## ordered Cd0.5Zn0.5Te, (110) surface slab, approx. thickness 9 Å, S instead of the outermost Te
GGA-PBEsol results
ionization potential: 5.52 eV

## orthorhombic ordered Hf0.5Zr0.5O2(100) in Pmmn, 3.6 Å thin film
GGA-PBE results
ionization potential: 6.21 eV

## rhombohedral ordered PbSe0.5Te0.5(11-20) in R-3m, 4.4 Å thin film
LDA results
ionization potential: 4.91 eV

## orthorhombic ordered In0.5Ga0.5N(100) in Pmn2_1, 5.0 Å thin film
HSE06@PBE results
ionization potential: 6.14 eV

## ZnSiN2 in R3m, (11-20) surface, 4.6 Å film
GGA-PBE results
ionization potential: 5.54 eV

## α-GeSe in Pnma, sheet, 1 layer
GGA-PBEsol results
ionization potential: 4.55 eV
experimental value: GeSe (orthorhombic (GeS-type, Pnma)): ionisation energy 5.47 eV (photoemission)

## cubic Cs2ScInF6(110) in Fm-3m, 13.4 Å thin film
GGA-PBE results
ionization potential: 5.52 eV

## ilmenite-type MgSnO3 in R-3, (0001) surface, 4.6 Å film
GGA-PBE results
ionization potential: 5.48 eV

## chalcopyrite MgSiP2 in I-42d, (110) surface, 4.1 Å film
r²SCAN results
ionization potential: 5.85 eV

## monoclinic YTaO4(100) in P2_1, 15.3 Å thin film
GGA-PBEsol results
ionization potential: 6.82 eV

## orthorhombic Zn3S2Se(100) in Imm2, 5.8 Å thin film
GGA-PBEsol results
ionization potential: 5.88 eV

## orthorhombic Bi2Se3(100) in Pnma, 17.5 Å thin film
HSE results
ionization potential: 5.60 eV

## trigonal ordered Hg0.5Zn0.5Se(11-20) in P3m1, 8.3 Å thin film
RPBE results
ionization potential: 5.54 eV

## ordered BiBr0.5Cl2.5, nanosheet
optB88-vdW results
remark: doubtful
ionization potential: 7.90 eV

## ZnSe, (110) film, about 8 Å thick, with O for the outermost Se
HSE results
ionization potential: 6.00 eV

## Bi3SbTe6, nanosheet
PBE0@PBE results
ionization potential: 5.86 eV